First-principles data

Crystal; Space group; Case; Method; Volume [Å³ per atom]; experimental value
AgInSe₂; I4₁/amd; -; DFT (PBEsol); 21.7; AgInSe2 (I-42d): volume 27.27 Å³/atom (diffraction)
Al₃Bi₄Ga; P4̄3m; under biaxial strain of -0.5% in the (001) plane; PET-MAD-S 1.6 (machine-learned potential); 32.2; -
wurtzite SZn; -; +1.5% strain applied along the [11̄00] axis; PET-OMAD-S (machine-learned potential); 19.4; unstrained SZn (P63mc): volume 19.81 Å³/atom (diffraction)
L12 InMg₃; -; -; DFT (PBEsol); 22.1; -
F₆PRb; R3̄; -; SevenNet-l3i5 (machine-learned potential); 15.5; -
CdMgO₄Zn₂; Pm; under biaxial strain of +3% in the (100) plane; DFT (PBE); 13.5; -
HfIn₄O₁₄Si₂Zr; Cm; -; SevenNet-l3i5 (machine-learned potential); 14.1; -
Hf2ZrNiSi4; Pm; +1% uniaxial strain along [010]; r2SCAN meta-GGA; 16.3; -
AlCu₂Ni; F4̄3m; -; WC; 11.7; -
CuPt-ordered InGaP2; R3m; -; MACE-MPA-0+D3(BJ) (machine-learned potential); 23.1; -
H₃Li₂Na; P3̄m1; +1% strain applied along the [112̄0] axis; MACE-MPA-0 (machine-learned potential); 10.1; -
GeNi₄Si; P6̄m2; at 2.5 GPa; DFT (PBEsol); 10.9; -
spinel O₄V₃; -; under biaxial strain of +2.4% in the (001) plane; DFT (PBEsol); 10.6; -
MoSe₄W; P6̄m2; -; GFN1-xTB (tight binding); 19.3; -
PbZrO3; Amm2; -; vdW-DF-cx; 14.6; volume 14.36 Å³/atom (diffraction)
ilmenite-type MnGeO3; R-3; at 15 GPa; rigid-ion Morse (force field); 9.8; MnGeO3 (Pbca) at ambient pressure: volume 12.20 Å³/atom (diffraction)